Computed values

C12H8Br2CuN4 (P-1) | HSE06+D3(BJ) | highest spin magnetic moment among all atomic sites: 0.644 μB
InAsO4 (P21/c) | r2SCAN | bulk modulus B: 197 GPa
HfNbSnS6 (P312) | r2SCAN+D3(BJ) | atomic volume: 22.0 Å³/atom
Br (Immm) | rVV10 | bulk modulus B: 27 GPa [lab value: Br (solid, Cmce): bulk modulus = 14.3 GPa]
MgCo2AsP (Fmm2), Fmm2 order | PET-OMat-S (machine-learned potential) | bulk modulus B: 124 GPa
CsIn3 (I-4m2) | PET-OMAD-S (machine-learned potential) | atomic volume: 34.6 Å³/atom [lab value: volume = 34.77 Å³/atom (diffraction)]
Cs2LiMnI6 (P-3m1) | BEEF-vdW | net magnetization: 0.40 μB/atom
ordered InAs0.5P0.5 (P4/mmm), +0.75% shear strain between [001] and [110] | GFN1-xTB (tight binding) | strain energy per atom: 0.030 meV/atom | shear stress: 0.071 GPa
Ca2HfTi3Ir4 (C222) | MACE-MPA-0 (machine-learned potential) | atomic volume: 20.3 Å³/atom
HfO2 (Pmn21) | HSE06+BSE | ground-state direct-exciton binding energy: 0.639 eV | lowest optically allowed excitonic transition energy: 5.395 eV | 589 nm refractive index with excitonic contributions included: 2.235 [lab value: HfO2 (phase not stated): refractive index = 1.95 (infrared)]
Ba2LaTaO6 (C2/m), -1% uniaxial strain along [100] | CHGNet 0.3.0 (machine-learned potential) | strain energy per atom: 0.540 meV/atom | uniaxial normal stress (compression negative): -1.079 GPa
ordered SiS0.5Se1.5 (C2/m), C2/m order with 50% unlike pairs | HSE06+D3 | crystallographic density Dx: 3.087 g/cm^3 | nearest-neighbor distance averaged over all atoms: 2.203 Å | a-axis length: 11.98 Å | cell length b: 5.767 Å | c-axis length: 11.93 Å | β angle of the conventional unit cell: 121.9 degrees
KPH (P1) | r2SCAN (remark: doubtful: two programs disagree under PBEsol) | hole effective mass mh* harmonically averaged over directions: 2.031 mₑ
Cr2Pd3Pt5 (Pm), spins ferromagnetic | HSE06 (remark: doubtful: the cell isn't fully relaxed) | calculated band gap Eg: 0.00 eV
KFeSe2 (C2/c) | AM05 | highest spin magnetic moment among all atomic sites: 2.964 μB [lab value: ordered moment = 3 μB (for Fe, moment perpendicular to chain)]
In3PAs2 (Imm2) | r2SCAN | a-axis length: 4.271 Å | cell length b: 12.81 Å | c-axis length: 6.037 Å | crystallographic density Dx: 5.281 g/cm^3 | nearest-neighbor distance averaged over all atoms: 2.588 Å